{"compound": "EuCuSF", "space_group": "P4/nmm", "method": "DFT (PBEsol)", "magnetization M [μB per atom]": 1.75}
{"compound": "FeCoPdNi", "space_group": "P2/m", "system": "(001)-plane biaxial strain: +1%, cell clamped out of plane", "experiment": "unstrained Fe0.25Co0.25Ni0.25Pd0.25 (alloy, Fm-3m): saturation moment per atom 1.478 μB (magnetization isotherm at 50 K)", "method": "AM05", "magnetization M [μB per atom]": 1.38}
{"compound": "Ga2CrTeO8", "space_group": "Cmmm", "system": "-1.2% (001) biaxial strain", "method": "DFT (PBEsol)", "magnetization M [μB per atom]": 0.17}
{"compound": "FeCo2PtNi4", "space_group": "Pmmm", "method": "BLYP", "magnetization M [μB per atom]": 1.13}